First-principles data

TiTaN2 in P4/mmm by PBE (remark: doubtful) → mean Fermi velocity 8.038 10⁵ m/s
cubic terbium dihydride in Fm-3m, no. 225, -2.25% biaxial strain in the (111) plane by PBEsol (remark: not the ground state) → mean Fermi velocity 0.627 10⁵ m/s, spin polarisation near the Fermi level -91.30 %, largest spin moment on one atom 5.789 μB, energy relative to the unstrained cell -3.654 meV/atom, mean in-plane stress, positive in tension -4.223 GPa; vs measured: unstrained TbH2 (Fm-3m): ordered moment = 7.9 μB (for Tb, 4 K, powder neutron diffraction)
Tl2SbBi in P4/mmm, on the lattice of In2SbBi by LAK (remark: doubtful) → mean Fermi velocity 6.179 10⁵ m/s
cubic LaIn3 in Pm-3m, no. 221 by vdW-DF-cx (remark: doubtful) → mean Fermi velocity 5.873 10⁵ m/s